DFT results

With OFR2, we obtain for tetragonal Au2Lu (I4/mmm, tetragonal) a formation energy from the elements of -0.89 eV atom⁻¹. Calculations on BaEu2ZnO5 (Pnma) with hybrid DFT (HSE06) yield a formation energy from the elements of -2.57 eV atom⁻¹. In the lab, Pd3Ti (P63/mmc) shows a formation enthalpy of -260 kJ/mol (powder, direct synthesis calorimetry). With DFT (PBE), we obtain for Ni3Ti-type Pd3Ti a formation energy from the elements of -0.65 eV atom⁻¹. Calculations on Zn2PN3 (Cmc21) with rev-vdW-DF2 yield a formation energy from the elements of -0.47 eV atom⁻¹. Calculations on tetragonal La3Si2 (P4/mbm, tetragonal) with hybrid DFT (HSE06) yield a formation energy from the elements of -0.72 eV atom⁻¹. Calculations on olivine-type Cd2GeO4 with r²SCAN+D3 yield a formation energy from the elements of -1.59 eV atom⁻¹. With revPBE+D3, we obtain for L12 IrMn3 a formation energy from the elements of -0.20 eV atom⁻¹. Calculations on tetragonal B2CNi2Y (I4/mmm, tetragonal) with PBE0 yield a formation energy from the elements of -0.49 eV atom⁻¹. When Na2O7Ti3 (P21/m) is measured, the formation enthalpy is -3481.9 kJ/mol (monoclinic, 298 K). With DFT (PBEsol), we obtain for monoclinic Na2O7Ti3 (P21/m, monoclinic) a formation energy from the elements of -2.83 eV atom⁻¹. With DFT (LDA), we obtain for A15 AuNb3 a formation energy from the elements of -0.14 eV atom⁻¹. Calculations on orthorhombic Cd4I3P2 (Pbca, orthorhombic) with r²SCAN+D3 yield a formation energy from the elements of -0.45 eV atom⁻¹. Experimentally, F2Mg (P42/mnm) has a formation enthalpy of -268.4 kcal/mol (single crystal, 298.15 K, reaction calorimetry). Calculations on rutile F2Mg (P42/mnm, tetragonal) with DFT (r2SCAN) yield a formation energy from the elements of -3.83 eV atom⁻¹. In the lab, Nd2Te3 (phase not stated) shows a formation enthalpy of -190 kcal/mol, or -1.65 eV/atom (298 K). Calculations on orthorhombic Nd2Te3 (Pnma, orthorhombic) with revTPSS yield a formation energy from the elements of -1.55 eV atom⁻¹. With HSE06+D3, we obtain for vacancy-ordered double perovskite Rb2TeBr6 (Fm-3m) a formation energy from the elements of -1.16 eV atom⁻¹. With MS2, we obtain for δ′-Al3Li a formation energy from the elements of -0.10 eV atom⁻¹. Calculations on orthorhombic BrSSb (Pnma, orthorhombic) with SCAN yield a formation energy from the elements of -0.45 eV atom⁻¹. Calculations on spinel CdS4Tm2 with vdW-DF3-opt2 yield a formation energy from the elements of -1.75 eV atom⁻¹. Experiment gives CeS (Fm-3m) a formation enthalpy of -459.4 kJ/mol (298 K). Calculations on rocksalt CeS with PBE+D3 yield a formation energy from the elements of -2.11 eV atom⁻¹. In experiments on CsO2 (I4/mmm), the formation enthalpy is -286 kJ/mol (298 K, Kubaschewski thermochemical tables). Calculations on tetragonal CsO2 (I4/mmm, tetragonal) with vdW-DF3-opt2 yield a formation energy from the elements of -1.03 eV atom⁻¹. Calculations on cubic HgIn2S4 (Fd-3m, cubic) with HSEsol yield a formation energy from the elements of -0.61 eV atom⁻¹. As measured, SeTl (I4/mcm) has a formation enthalpy of -14.65 kcal/mol (298 K). Calculations on tetragonal SeTl (I4/mcm, tetragonal) with vdW-DF2 yield a formation energy from the elements of -0.29 eV atom⁻¹. As measured, BFe (Pnma) has a formation enthalpy of -71.13 kJ/mol (298 K). Calculations on B27 BFe with DFT (PBE) yield a formation energy from the elements of -0.38 eV atom⁻¹. Measurements on AlSb (F-43m) find a formation enthalpy of -50.4 kJ/mol (zincblende, 298.15 K). Calculations on AlSb (F-43m) with revPBE+D3 yield a formation energy from the elements of -0.02 eV atom⁻¹. Calculations on L12 AlZr3 with DFT (LDA) yield a formation energy from the elements of -0.32 eV atom⁻¹.